{"compound": "BaCuTeF", "space_group": "P4/nmm", "system": "no spin", "method": "HSE06 hybrid DFT", "calculated band gap [eV]": 2.02, "observed": "BaCuTeF (P4/nmm): band gap 2.3 eV"}
{"compound": "Ba2In2Se5", "space_group": "Pbca, orthorhombic", "method": "HSE06 hybrid DFT", "calculated band gap [eV]": 2.36}
{"compound": "Ca3SnF2", "space_group": "Pnma", "method": "r2SCAN meta-GGA", "calculated band gap [eV]": 1.26}
{"compound": "La3O3Se", "space_group": "R-3, rhombohedral", "method": "HSE06 hybrid DFT", "calculated band gap [eV]": 0.71}